[HSE06] AlOsO4 (C2/m): calculated minimum vertical gap between the valence and conduction bands = 1.59 eV
[HSE06] C-type Lu2Si2O7: calculated minimum vertical gap between the valence and conduction bands = 6.49 eV; vs lab value: optical gap = 7.15 eV (10 K, exciton peak in synchrotron VUV luminescence excitation)
[r2SCAN+rVV10] WTaCuO7 (P1): calculated minimum vertical gap between the valence and conduction bands = 0.36 eV
[r2SCANh] Al2Cs3H9 (P6_3/mmc): calculated minimum vertical gap between the valence and conduction bands = 4.55 eV, calculated density = 3.05 g/cm^3, energy relative to competing phases = -21 meV per atom
[HSE06] Zn6Fe10S21 (P1): calculated minimum vertical gap between the valence and conduction bands = 1.34 eV
[r2SCAN+rVV10] CrGaGeS5 (Cmc2_1): calculated minimum vertical gap between the valence and conduction bands = 1.72 eV
[HSE06] Sc2MgS4 (C2/m): calculated minimum vertical gap between the valence and conduction bands = 2.73 eV; vs lab value: Sc2MgS4 (Fd-3m): band gap = 3.0 eV (powder, 300 K, optical)
[r2SCAN+rVV10] Zr3Cr4Se12 (P-3m1): calculated minimum vertical gap between the valence and conduction bands = 1.00 eV
[HSE06] cubic BaBiO3 (Fm-3m): calculated minimum vertical gap between the valence and conduction bands = 1.69 eV
[r2SCAN] GaZn3N3 (P2_1/c): calculated minimum vertical gap between the valence and conduction bands = 0.45 eV
[HSE06] orthorhombic MoSrO3: calculated minimum vertical gap between the valence and conduction bands = 0.89 eV
[r2SCAN+rVV10] Sb2B4O12C2 (P2_1/c): calculated minimum vertical gap between the valence and conduction bands = 3.38 eV